- rhombohedral K4BeAs2 in R-3m: HSE06+D3 calculated Eg (direct) 1.81 eV, calculated Eg (with SOC) 1.73 eV, calculated density 2.34 g/cc, signed distance to the hull of all other phases (positive above) -17 meV per atom
- rhombohedral Mg3IrO6 (21-31) in R-3: r2SCAN (remark: may be polar) specific surface energy 1.4 J m-2
- Ga2TeS2 in I41md, (110) surface: r2SCAN VBM depth below vacuum 5.7 eV
- monoclinic Pd4Au3Al (1 1 2) in C2/m: RPBE (remark: on (112)) Ea(O2(g) dissociative adsorption, RPBE) 0.00 eV
- GdFeO3-type monostrontium ruthenate (1 0 1): r2SCAN specific surface energy 1.3 J m-2
- tetragonal Bi31FeO32Se16 (0 0 1) in P4mm: r2SCAN (remark: may be polar) specific surface energy 0.6 J m-2
- delafossite silver iron oxide in R-3m: r2SCANh V/N 12 Å^3/atom [measured: volume 12.39 Å³/atom (diffraction)]
- Ta5Ru3 in Cmmm: r2SCAN modulus of elasticity in shear 106 GPa, Young modulus 280 GPa
- tetragonal Y2Be2SiO7 (1 0 0) in P-421m: LDA VBM depth below vacuum 6.1 eV
- orthorhombic ZrGeTe3 in Pnma: r2SCAN+rVV10 modulus of elasticity in shear 14 GPa, Young modulus 35 GPa
- Ca7Ga3N2 in Cmmm, (110) surface: r2SCAN WF 2.9 eV
- monoclinic SrMg9In3 in C2/m: r2SCAN V/N 24 Å^3/atom
- tetragonal ZnGa2GeN4 in I-42m, neutral Vac_Ga: r2SCAN M_tot(with vacancy) − M_tot(pristine) 3 μB
- orthorhombic La3Zn4Ga4 (1 0 1) in Immm: r2SCAN specific surface energy 1.2 J m-2
- Ge3P4 in P-43m, (211) surface: r2SCAN (remark: may be polar) specific surface energy 0.7 J m-2
- orthorhombic LiTa5Ru6 (1 0 0) in Immm: r2SCAN specific surface energy 2.5 J m-2
- tetragonal Pd4Pt4Bi in I4/mmm: r2SCAN magnetization M 0.0 μB/atom
- monoclinic Mg16Ta7NbN24 in Pm: r2SCANh calculated Eg (with SOC) 4.05 eV, calculated density 5.50 g/cc, signed distance to the hull of all other phases (positive above) 57 meV per atom
- triclinic NbZn15Sn16As24N8 in P1: r2SCAN K0 73 GPa
- orthorhombic Mn4FeGe (0 1 0) in Cmmm: r2SCAN (remark: on the Mn side of (010), next to Mn) DFT-r2SCAN reaction barrier for NH3 dissociation from the adsorbed molecular precursor 0.99 eV, r2SCAN NH3(g) dissociative chemisorption barrier 0.31 eV, r2SCAN final-state (FS) energy of NH3 split into neighbouring adsorbates -1.19 eV, transition-state energy ETS for dissociative adsorption of NH3 (r²SCAN) 0.313 eV
- orthorhombic RbLaF4 in Pnma: HSE06 calculated Eg (direct) 9.21 eV
- MgNi2O3(O2) in Cmcm: r2SCAN (remark: the magnetic order is undecided) magnetization M 0.0 μB/atom
- monoclinic zinc diazide in C2: HSE06 calculated Eg (direct) 5.30 eV, calculated density 2.36 g/cc, signed distance to the hull of all other phases (positive above) 483 meV per atom
- spinel zinc gallium oxide (1 0 0) in Fd-3m: r2SCAN E_vac − E_CBM (semilocal DFT) 3.62 eV, semilocal ionisation potential IP = E_vac − EV 6.85 eV